{"formula": "silica (SiO2)", "sg": "P21/c", "case": "-0.75% isotropic strain within the (100) plane", "xc": "r²SCAN", "V/N [A^3/atom]": 14, "measured": "unstrained SiO2 (P3121): volume 12.56 Å³/atom (diffraction)"}
{"formula": "MgPt", "sg": "P4/mmm", "xc": "PBEsol", "V/N [A^3/atom]": 15}
{"formula": "Zr4Ag3In", "sg": "P4/mmm", "xc": "BEEF-vdW", "density of states within about 0.2 eV of the Fermi energy [states/eV per atom]": 1.059}
{"formula": "Ti2GeN", "sg": "R-3m", "xc": "vdW-DF3-opt1", "V/N [A^3/atom]": 13}
{"formula": "Ta4Mo", "sg": "R-3m", "xc": "EAM (force field)", "lowest Γ-point phonon frequency excluding acoustic modes (imaginary reported as negative) [cm^-1]": 112.2}
{"formula": "Sn2GeS3Se3", "sg": "P3m1", "xc": "HSE06+D3(BJ)", "C13 [GPa]": 16.37, "C33 [GPa]": 40.77, "C44 [GPa]": 13.48, "Voigt-Reuss-Hill Poisson ratio ν_VRH": 0.251}
{"formula": "BAl6Sb3As4", "sg": "C2/m", "xc": "AM05", "density of states within about 0.4 eV of the Fermi energy [states/eV per atom]": 0.378}
{"formula": "Al2GeS", "sg": "I-42d", "case": "-1.5% isotropic strain within the (110) plane", "xc": "PBEsol", "remark": "without LO-TO splitting", "top zone-centre optical mode [cm^-1]": 394}
{"formula": "TiCuZnAl", "sg": "F-43m", "xc": "SevenNet-l3i5 (machine-learned potential)", "arithmetic mean of the Voigt and Reuss shear moduli [GPa]": 23.46, "Hill Young's modulus EH [GPa]": 66.01, "C11 [GPa]": 127.6, "C12 [GPa]": 113.4, "C44 [GPa]": 49.17, "Voigt-Reuss-Hill Poisson ratio ν_VRH": 0.407}
{"formula": "Pb4CdS3Se2", "sg": "I4mm", "xc": "vdW-DF3-opt1", "E_form [eV/atom]": -0.6}
{"formula": "AuCuInGaTe4", "sg": "I-4", "xc": "PBEsol", "V/N [A^3/atom]": 30}
{"formula": "LiYRhP", "sg": "F-43m", "xc": "r²SCAN", "V/N [A^3/atom]": 16}
{"formula": "Ni2AuCu3", "sg": "P4/mmm", "xc": "r²SCAN", "remark": "doubtful: the average over energy may be far from the value at the Fermi level itself, and can even change the other way", "density of states within about 0.2 eV of the Fermi energy [states/eV per atom]": 0.650}
{"formula": "MgInAlO4", "sg": "R3m", "xc": "PBEsol", "incompressibility [GPa]": 166}
{"formula": "Sn2Pb9Si", "sg": "P3m1", "xc": "PBEsol", "incompressibility [GPa]": 33}
{"formula": "In3AlPAs3", "sg": "Pmm2", "case": "under 4 GPa", "xc": "HSE06", "V/N [A^3/atom]": 25}
{"formula": "Ba3Hf2TiO9", "sg": "P-3m1", "xc": "SevenNet-0 (machine-learned potential)", "C44 [GPa]": 95.65, "Voigt-Reuss-Hill Poisson ratio ν_VRH": 0.250, "speed of sound (longitudinal, polycrystalline) [km s⁻¹]": 6.205, "transverse elastic wave velocity in the polycrystal [km s⁻¹]": 3.581, "θD from elastic constants [K]": 488.3}
{"formula": "In6AlAs7", "sg": "R3m", "xc": "PET-OMat-S (machine-learned potential)", "lowest Γ-point phonon frequency excluding acoustic modes (imaginary reported as negative) [cm^-1]": 25.40, "κl,avg (300 K) [W m⁻¹ K⁻¹]": 14.04, "phonon thermal conductivity κph in the plane normal to c at 300 K [W m⁻¹ K⁻¹]": 15.01, "c-axis phonon thermal conductivity κph at T = 300 K [W m⁻¹ K⁻¹]": 12.10, "κl,avg (300 K, no isotope scattering) [W m⁻¹ K⁻¹]": 14.06}
{"formula": "Sc2AlGaN4", "sg": "C2/m", "xc": "LDA", "hole effective mass (harmonic mean over directions) [m0]": 0.578}
{"formula": "copper(I) phosphide (Cu3P)", "sg": "Pm-3m", "xc": "rev-vdW-DF2", "computed band gap Eg [eV]": 0.8}
{"formula": "Pb3CGe2", "sg": "I-4m2", "xc": "LDA", "V/N [A^3/atom]": 26}
{"formula": "ditantalum silicide (Ta2Si)", "sg": "I4/mcm", "case": "+2.4% strain applied along the [100] axis", "xc": "rSCAN", "computed band gap Eg [eV]": 0.0, "measured": "unstrained Ta2Si (I4/mcm): band gap 0 eV (metallic, no gap)"}
{"formula": "Cd5S3SeTe", "sg": "R3m", "xc": "r²SCAN", "remark": "doubtful: the gap is so narrow that the bands may be inverted", "me* [m0]": 0.11}
{"formula": "Cs2AgCl", "sg": "R3m", "xc": "revTPSS", "remark": "doubtful: it includes the strain energy of another functional's geometry", "E_form [eV/atom]": -0.8}
{"formula": "β-gallium(II) sulfide", "xc": "PET-OMat-S+D3(BJ) (machine-learned potential)", "V/N [A^3/atom]": 21, "measured": "volume 21.57 Å³/atom (diffraction)"}
{"formula": "VMo4", "sg": "R-3m", "xc": "PBEsol", "C33 [GPa]": 395.4, "C44 [GPa]": 138.5, "Voigt-Reuss-Hill Poisson ratio ν_VRH": 0.308, "speed of sound (longitudinal, polycrystalline) [km s⁻¹]": 6.589, "transverse elastic wave velocity in the polycrystal [km s⁻¹]": 3.473, "θD from elastic constants [K]": 470.6}
{"formula": "Cr2Mn", "sg": "Cmcm", "case": "under biaxial strain of +1.6% in the (010) plane, other dimensions fixed", "xc": "r²SCAN", "density of states within about 0.2 eV of the Fermi energy [states/eV per atom]": 1.108, "energy relative to the unstrained structure [meV per atom]": 11.22, "mean in-plane stress σ∥ (positive = tensile) [GPa]": 9.718}
{"formula": "InSiS3", "sg": "P-31m", "case": "-0.5% isotropic strain within the (0001) plane", "xc": "r2SCAN+D4", "V/N [A^3/atom]": 22}
{"formula": "Ti2TaNbC4", "sg": "P2/m", "xc": "r²SCAN", "E_form [eV/atom]": -0.9}
{"formula": "NbMo2Al9", "sg": "Fmmm", "xc": "HSE06", "V/N [A^3/atom]": 15}
{"formula": "In4Al3PAs6", "sg": "R3m", "xc": "r2SCAN+D3(BJ)", "V/N [A^3/atom]": 25}
{"formula": "CsCl2", "sg": "I4/mmm", "case": "uniaxial ε_[100] = -1.5%, ε⊥ = 0", "xc": "HSE06", "computed band gap Eg [eV]": 3.3}